Formula & Space group & Theory & Remark & E_form [eV per atom] & experimental value \\
\hline
beta-niobium subnitride & P-31m & PET-MAD-S 1.6 (machine-learned potential) & - & -1.05 & formation enthalpy = -255.6 kJ/mol, or -0.8832 eV/atom (298.15 K, combustion bomb calorimetry) \\
anti-ThCr2Si2-type La₂BiO₂ & - & RPBE+D3 & doubtful: it includes the strain energy of another functional's geometry & -2.67 & - \\
HfZr2N3 & P-3m1 & DFT-PBE & - & -1.80 & - \\
TaNbAsP & Imm2 & DFT-PBE & doubtful: it includes the strain energy of another functional's geometry & -0.78 & - \\